Computed values

Compound & Space group & Case & Functional & Remark & Result & experiment \\
\hline
Ga$_{6}$P$_{5}$As & P3m1, no. 156 & - & DFT-r2SCAN & - & mean electronic relative permittivity 9.634 & - \\
rhombohedral perovskite potassium niobium oxide & - & - & DFT-PBEsol & - & mean electronic relative permittivity 5.179; long-wavelength refractive index (mean over directions) 2.276; birefringence (extraordinary less ordinary index) -0.124 & KNbO3 (Amm2): electronic permittivity = 4.69, refractive index = 2.33 (at 633 nm); KNbO3 (orthorhombic, Amm2): size of the birefringence = 0.1323 (single crystal, at 1064 nm) \\
anatase titania & - & +3% biaxial strain in the (001) plane & DFT-PBEsol & - & mean electronic relative permittivity 6.810; long-wavelength refractive index (mean over directions) 2.610; birefringence (extraordinary less ordinary index) -0.079 & unstrained TiO2 (anatase, I41/amd): electronic permittivity = 6.25 (at 600 nm), refractive index = 2.5 (visible light, approximate average value), size of the birefringence = 0.073 (at 589 nm) \\
KNaH2 & P4/mmm & - & DFT (LDA) & - & mean electronic relative permittivity 3.239; long-wavelength refractive index (mean over directions) 1.800; birefringence (extraordinary less ordinary index) -0.017 & - \\
cesium iodide (CsI) & Fm$\bar{3}$m, no. 225 & - & DFT-PBEsol & - & mean electronic relative permittivity 2.870 & CsI (Pm-3m): electronic permittivity = 3.02 \\
Al$_{4}$As$_{3}$Sb & Cm, no. 8 & - & DFT-PBEsol & doubtful & mean electronic relative permittivity 10.29; long-wavelength refractive index (mean over directions) 3.207 & - \\
InScN$_{2}$ & P3m1, no. 156 & - & DFT (LDA) & - & mean electronic relative permittivity 6.899 & - \\
willemite-II silicon nitride & - & - & DFT-PBE & - & mean electronic relative permittivity 4.662 & Si3N4 (amorphous): electronic permittivity = 4.2 \\
Cu$_{2}$BrI & Pmc2$_{1}$, no. 26 & - & DFT-PBE & doubtful & mean electronic relative permittivity 6.139 & - \\
HfNF & F$\bar{4}$3m, no. 216 & -2.4% uniaxial strain along [111] & r2SCAN+D3(BJ)-ATM & - & mean electronic relative permittivity 5.609 & - \\
CuK$_{5}$Sb$_{2}$ & R$\bar{3}$m, no. 166 & +1.2% biaxial strain in the (0001) plane & DFT-PBEsol & doubtful & mean electronic relative permittivity 6.826; long-wavelength refractive index (mean over directions) 2.613 & - \\
BiAlSr$_{2}$O$_{6}$ & Fm$\bar{3}$m, no. 225 & on the lattice of Sr2AlTaO6 & DFT-PBE & doubtful & mean electronic relative permittivity 4.676; long-wavelength refractive index (mean over directions) 2.163 & - \\
wurtzite cadmium sulphide & - & at 2 GPa & DFT-PBEsol & doubtful & mean electronic relative permittivity 6.244; long-wavelength refractive index (mean over directions) 2.499 & CdS (P63mc) at ambient pressure: refractive index = 2.6 (at 530 nm); CdS (wurtzite, P63mc) at ambient pressure: electronic permittivity = 5.32 (298 K) \\
10H-silicon carbide & P3m1, no. 156 & +3.6% biaxial strain in the (0001) plane, other dimensions held & DFT-r2SCAN & - & mean electronic relative permittivity 6.825 & unstrained SiC (phase not stated): electronic permittivity = 6.52 (300 K) \\
WSeTe & P$\bar{6}$m2, no. 187 & -0.75% biaxial strain in the (0001) plane & PBE+D3(BJ) & doubtful & mean electronic relative permittivity 15.70; long-wavelength refractive index (mean over directions) 3.963 & - \\
cubic zinc telluride & - & +1.5% biaxial strain in the (110) plane & DFT-PBE & doubtful & mean electronic relative permittivity 9.283 & unstrained ZnTe (zincblende, F-43m): electronic permittivity = 7.3 \\
alpha-lithium aluminum oxide & - & at 12 GPa & PBE+D3(BJ) & - & mean electronic relative permittivity 3.088; long-wavelength refractive index (mean over directions) 1.757; birefringence (extraordinary less ordinary index) -0.054 & LiAlO2 (orthorhombic, Pna21) at ambient pressure: refractive index = 1.604 (at 589 nm, least principal value) \\
cubic KTO & - & - & DFT-PBE & - & mean electronic relative permittivity 5.357; long-wavelength refractive index (mean over directions) 2.314; birefringence (extraordinary less ordinary index) 0.000 & electronic permittivity = 4.592, refractive index = 2.229 (single crystal, at 633 nm) \\
TiSi$_{2}$C$_{3}$ & I$\bar{4}$m2, no. 119 & - & DFT-PBE & doubtful & mean electronic relative permittivity 10.81 & - \\
Hf$_{4}$S$_{7}$Se & P3m1, no. 156 & - & PBE+D3(BJ) & doubtful & mean electronic relative permittivity 9.495; long-wavelength refractive index (mean over directions) 3.081 & - \\
pyrargyrite (silver thioantimonite) & - & at 2 GPa & DFT-PBE & doubtful & mean electronic relative permittivity 10.05; long-wavelength refractive index (mean over directions) 3.170 & Ag3SbS3 (pyrargyrite, R3c) at ambient pressure: refractive index = 3.1 (at 589 nm) \\
Ga2PAs & P3m1 & - & DFT-PBE & doubtful & mean electronic relative permittivity 12.31; long-wavelength refractive index (mean over directions) 3.509 & - \\
HfS3 & P21/m & +3% biaxial strain in the (001) plane & PBE+D3(BJ) & doubtful & mean electronic relative permittivity 7.325; long-wavelength refractive index (mean over directions) 2.707 & - \\
YAgTe2 & P-421m & -2% uniaxial strain along [110] & DFT-PBEsol & doubtful & mean electronic relative permittivity 12.28; long-wavelength refractive index (mean over directions) 3.504 & - \\